First-principles data

Crystal, Symmetry, System, Functional, Remark, Result, experimental value
ZrTiSi₂ (zirconium titanium silicide), "Pmc2₁, no. 26", "(010) facet, thickness t = 10.4 Å", GGA-PBEsol, -, E_vac − EF 3.8 eV, -
orthorhombic tridymite (SiO2), C2221, -, HSE06@PBE, -, calculated electronic band gap 7.3 eV, "SiO2 (quartz, P3121): band gap 9.0 eV (approximate)"
(101̄0) Cl₂CsI surface, "R3̄m, no. 166", thickness t = 3.6 Å, GGA-PBEsol, -, conduction band minimum below the vacuum level 3.7 eV, -
CoNiAl₂ intermetallic, "P2₁, no. 4", -, MEAM (force field), -, bulk modulus 141 GPa, -
TiO2(B), C2/m, "(110) surface, 10.7 Å film", GGA-PBEsol, -, calculated minimum direct energy gap 2.820 eV, "bulk TiO2 (anatase, I41/amd): smallest direct gap 3.5 eV"
YSc₂InN₄ (yttrium scandium indium nitride), "I4̄m2, no. 119", "neutral Sc vacancy (V_Sc) (site 1 of 2), biaxially strained by +2.25% in the (001) plane, supercell of 32 atoms, pure-element chemical potentials", GGA-PBEsol, -, formation energy 9.0 eV, -
ZnInAlO4, Imma, "neutral Zn vacancy, 28-atom cell, from the pure elements", PET-OMat-S (machine-learned potential), -, formation energy 5.6 eV, -
MgZn₂S₃ (magnesium zinc sulfide), "Cc, no. 9", "(010) facet, thickness t = 5.7 Å", LDA, -, conduction band minimum below the vacuum level 3.5 eV, -
rocksalt HNi, -, -, GGA-PBE, -, a-axis length 3.722 Å; ρ 7.690 g/cm^3; average nearest-neighbor distance 1.861 Å; minimum atomic pair distance r_min 1.861 Å, "a = 3.74 Å (powder, 120 K, neutron diffraction)"
BaSr4, R-3m, "(10-11) surface, 10.9 Å film", r²SCAN, -, density of states within about 0.2 eV of the Fermi energy 1.502 states/eV per atom, -
Ge₂N₈Si₃Sn, "C2, no. 5", -, LDA, -, CBM effective mass 0.37 m_0, -
C₂SiTi, "P6₃mc, no. 186", -, GGA-PBE, -, θD^el 687.0 K, -
GeHfTe₄, "Cmc2₁, no. 36", "neutral Ge vacancy (V_Ge), 36-atom simulation cell", HSE, doubtful, net spin magnetisation per cell 0.000 Bohr magnetons, -
AgCuSn intermetallic, -, "(001) surface slab, thickness ~13 Å, Sb replacing the outermost Sn atoms", GGA-PBEsol, -, density of states within about 0.2 eV of the Fermi energy 0.371 states/eV per atom, -
Li3Si2, P4/mbm, -, GGA-PBEsol, -, calculated electronic band gap 0.0 eV, -
AsCl₃Sr₃, "Pm3̄m, no. 221", "neutral interstitial Cl (Clᵢ), relative to the pure elements, supercell of 28 atoms", PET-OMat-S (machine-learned potential), -, formation energy -1.7 eV, -
Sb4Se3Te3, Pm, "sheet, 3 layers", HSE, -, calculated electronic band gap 0.4 eV, bulk Sb2Se1.5Te1.5 (alloy): optical gap 0.09 eV (optical properties)
CGe₄Si₃Sn₂, "P3m1, no. 156", -, GGA-PBE, -, ΔHf 0.4 eV/atom, -
MnCo intermetallic, "P6̄m2, no. 187", -, SevenNet-l3i5 (machine-learned potential), -, ΔHf -0.1 eV/atom, -
ZrS₂ (zirconium sulfide), "P2₁/c, no. 14", "(001) facet, thickness t = 12.4 Å", GGA-PBE, doubtful: it includes the strain energy of another functional's geometry, surface energy per unit area 0.8 J/m2, -
In₂Hf₂O₇ (indium hafnium oxide), "C2/m, no. 12", "(010) facet, thickness t = 4.5 Å", SevenNet-l3i5 (machine-learned potential), -, surface energy per unit area 0.9 J/m2, -
Cd3S2Se, P3m1, "Ga substituting for Cd (site 5 of 6), 1 in 18", GGA-PBE, doubtful, mean distance between the dopant and its 4 nearest neighbours 2.546 Å, -
Pd₂Ni₃ intermetallic, "Immm, no. 71", -, GGA-PBEsol, -, net magnetic moment μ 0.5 Bohr magnetons per atom, -
Li2SbNbO6, R-3, "(11-20) surface, 7.7 Å film", GGA-PBEsol, -, E_vac − E_VBM 7.1 eV, -
(112̄0) CdHgSTe surface, "R3m, no. 160", thickness t = 8.9 Å, GGA-PBE, -, surface energy per unit area 0.1 J/m2, -
NaLiY2O4, P21, "neutral O vacancy (site 1 of 4), 32-atom cell", GGA-PBE, -, calculated largest eigenvalue gap in the neighborhood of the Fermi level 2.634 eV; calculated E_gap (HOMO-LUMO) 1.392 eV, -
(110) cubic AsB surface, "F4̄3m, no. 216", thickness t = 16.9 Å, PBE0@PBE, -, calculated electronic band gap 1.7 eV, "AsB (cubic, F-43m): band gap 2.1 eV (single crystal, (110) face, approximate, interior of cleaved surface, p-type, possible tip-induced band bending, scanning tunnelling spectroscopy)"
(112̄0) AsBiGaIn surface, "R3m, no. 160", thickness t = 8.8 Å, r²SCAN, -, E_vac − E_VBM 4.6 eV, -
(001) AgO₄Re scheelite surface, -, thickness t = 11.6 Å, r²SCAN, -, surface energy per unit area 0.3 J/m2, -
(112̄0) AsGaInSb surface, "P3m1, no. 156", thickness t = 4.4 Å, PW91, -, conduction band minimum below the vacuum level 3.6 eV, -
C₂MoN₂Ti₆W, "C2, no. 5", -, r²SCAN, -, V/N 13 Å³ per atom, -
C₅Si₃Ta₃, "Cm, no. 8", -, RPBE, -, V/N 11 Å³ per atom, -